Computed values

Calculations on the (11-20) surface of TlCdInBr6 in P312 (film 3.5 angstroms in thickness) with LDA yield a theoretical energy gap of 3.3 eV.
With HSE06, we obtain for the (110) surface of CaCuO2 in Cmmm (film 18.9 angstroms in thickness) a theoretical energy gap of 0.0 eV. As measured, bulk CaCuO2 (P4/mmm) has a band gap of 1.5 eV.
With HSE06, we obtain for the (110) surface of Fe5Pt4Ni in Pmmm (film 8.6 angstroms in thickness) a theoretical energy gap of 0.0 eV.
With HSE06, we obtain for the (110) surface of IrPt8 in I4/mmm (film 17.6 angstroms in thickness) a theoretical energy gap of 0.0 eV.
With HISS, we obtain for the (10-10) surface of CoIn8 in P-62m (film 13.5 angstroms in thickness) a theoretical energy gap of 0.0 eV.
With HISS+SOC, we obtain for the (010) surface of HfTi2SiO8 in Cmm2 (9.7 Å film) a theoretical energy gap of 3.5 eV.
Calculations on the (100) surface of ScNbSi in P4/nmm (9.6 Å film) with MVS yield a theoretical energy gap of 0.0 eV.
Calculations on the (100) surface of Ti2Pt2Pd in P4/mbm (film 3.6 angstroms in thickness) with HISS+SOC yield a theoretical energy gap of 0.0 eV.
Calculations on a film with its surfaces parallel to the (100) planes of YMnPdSi2 (roughly 8 Å in thickness, outermost Mn sites occupied by Fe) with r²SCAN yield a theoretical energy gap of 0.0 eV.
Calculations on the (10-11) surface of Fe3Ga2 in R-3m (13.5 Å film) with PBEsol+DMFT yield a theoretical energy gap of 0.0 eV.
Calculations on the (100) surface of MgZnO2 in P-4m2 (film 11.3 angstroms in thickness) with HISS yield a theoretical energy gap of 4.4 eV. As measured, Mg0.5Zn0.5O (alloy) has a band gap of 4.5 eV (film).
With PBEsol, we obtain for the (010) surface of Ti3Ir2NiInAl2 in Amm2 (film 6.2 angstroms in thickness) a theoretical energy gap of 0.0 eV.
Calculations on the (11-20) surface of Mg2Ag3In in P-3m1 (film 9.4 angstroms in thickness) with HSE06 yield a theoretical energy gap of 0.0 eV.
With HSE06, we obtain for the (001) surface of Ti8In in I4/mmm (film 3.9 angstroms in thickness) a theoretical energy gap of 0.0 eV.
Calculations on the (001) surface of Cu2Al in I41/amd (film 11.1 angstroms in thickness) with HISS yield a theoretical energy gap of 0.0 eV.
With r²SCAN, we obtain for the (11-20) surface of Ti2RhNiSb2 in R3m (film 8.4 angstroms in thickness) (remark: doubtful: so small a gap may close between the k-points) a theoretical energy gap of 0.1 eV.
Calculations on Pt6Ge3Si in Amm2 with HSE06 yield a theoretical energy gap of 0.0 eV.
Calculations on the (100) surface of NiCu2Al in I-4m2 (9.1 Å film) with r²SCAN+rVV10 yield a theoretical energy gap of 0.0 eV.
Calculations on Ca2CdSb2 in Cmc21 with LDA yield a theoretical energy gap of 0.3 eV.
With HSE06+D3(BJ), we obtain for In7GaSe5S3 in Pm a theoretical energy gap of 1.4 eV.
Calculations on the (110) surface of TiAuAl in I4mm (10.4 Å film) with r²SCAN yield a theoretical energy gap of 0.0 eV.
With HSE06, we obtain for the (010) surface of CuClI in P-1 (film 11.7 angstroms in thickness) (remark: doubtful: the run may have ended in a false, metastable or unconverged electronic or spin state) a theoretical energy gap of 0.0 eV.
Calculations on the (110) surface of SrMgLaIn in P4mm (film 11.1 angstroms in thickness) with HSE06 yield a theoretical energy gap of 0.0 eV.
Calculations on a 2D sheet of rhombohedral CrCl3 (1L nanosheet) with GW (G0W0@r²SCAN) yield a theoretical energy gap of 5.3 eV. Experiment gives CrCl3 (2D monolayer of edge-sharing CrCl6 octahedra, R-3) a band gap of 2.68 eV (monolayer, film, 4.3 K, scanning tunnelling spectroscopy).
Calculations on Cs2SnBrI3 in Immm with rMS-RPBEl yield a theoretical energy gap of 1.1 eV.
With GW (G0W0@r²SCAN), we obtain for the (11-20) surface of InAlBP3 in P3m1 (film 7.4 angstroms in thickness) a theoretical energy gap of 2.0 eV.
With PBEsol, we obtain for Hg3Se2Te in P31m a theoretical energy gap of 0.0 eV.
Calculations on CaAuMg2Ga in Fmm2 with PBEsol yield a theoretical energy gap of 0.0 eV.
With HSE06, we obtain for KV2Br6 in P-31m a theoretical energy gap of 0.0 eV.
Calculations on Ba2AuS2Br in R-3m with evGW0@r²SCAN yield a theoretical energy gap of 4.0 eV.
Calculations on the (10-10) surface of Y3Ni2CuAl3 in P-62m (film 6.0 angstroms in thickness) with PBEsol yield a theoretical energy gap of 0.0 eV.
With HSEsol, we obtain for the (001) surface of La3PAs2 in Immm (film 12.9 angstroms in thickness) (remark: doubtful: the gap is so narrow that the bands may be crossed or inverted) a theoretical energy gap of 0.1 eV.